Calculated properties

Crystal & Symmetry & Functional & Remark & Result & measured \\
\hline
F12Ni3P & Im-3m & r²SCAN & - & largest spin moment on one atom 1.590 μB & - \\
B2 RuTi & - & PBE & without LO-TO splitting & top optical phonon 218 cm-1 & - \\
double perovskite Ba2NbO6Sc & - & PBEsol & - & density 6.100 g/cm³; mean distance to the nearest neighbour 2.188 Å; lattice constant a 8.211 Å; mean distance from the Sc site to its 6 nearest neighbours 2.110 Å & a = 8.234 Å (X-ray powder diffraction) \\
F2Ni2O3Tl2 & C2/m & r²SCAN & - & largest spin moment on one atom 1.600 μB & - \\